formula & symmetry & case & functional & result & experiment \\
\hline
Pd15Te4 & I-43d & - & r2SCAN meta-GGA & density 11.10 g cm⁻³; energy relative to the most stable decomposition products 53 meV per atom; cohesive energy 3.91 eV per atom; total density of states (TDOS) at EF 0.52 per eV per atom & - \\
AlAmN2 & Fdd2 & - & r2SCAN meta-GGA & volume per atom 13.6 Å^3/atom & - \\
ThHfSi2O8 & C2/c & - & HSE06 hybrid DFT & calculated band gap 7.14 eV & - \\
Nb3Ir2SnO & Fd-3m & - & r2SCAN meta-GGA & bulk modulus 228 GPa & - \\
Rb7InTe4 & R-3m & - & r²SCAN+rVV10 & net magnetization 0.00 μB per atom & - \\
U4Zr5C9 & P-31m & - & r2SCAN meta-GGA & calculated band gap 0.00 eV & - \\
Al7C3N3 & P6_3mc & - & r2SCAN meta-GGA & volume per atom 11.0 Å^3/atom & volume = 10.99 Å³/atom (diffraction) \\
Hf2TaSi2 & P4/mbm & (211) surface & DFT (PBEsol) & E_surf 2.43 J m⁻² & - \\
Fe & P2/m & - & r2SCAN meta-GGA & largest site-resolved magnetic moment 2.94 μB; spontaneous magnetization 2.61 T; magnitude of the spin polarization at the Fermi level 61 %; energetic preference for ferromagnetism over the lowest-lying alternative ordering 26 meV per magnetic atom & Fe (cubic): saturation magnetisation = 2.15 T (298 K); Fe (γ, Fm-3m): ordered moment = 0.7 μB (for Fe, neutron diffraction) \\
MnTi3N4 & Pm-3m & - & r2SCAN meta-GGA & G-modulus 181 GPa; Young's modulus 442 GPa & - \\
ScCoSi & Pnma & - & r2SCAN meta-GGA & largest site-resolved magnetic moment 0.59 μB; spontaneous magnetization 0.00 T; magnitude of the spin polarization at the Fermi level 0.00 %; energetic preference for ferromagnetism over the lowest-lying alternative ordering -6 meV per magnetic atom & - \\
SrLaAlGeO6 & P4_2/mmc & - & r2SCAN meta-GGA & net magnetization 0.00 μB per atom & - \\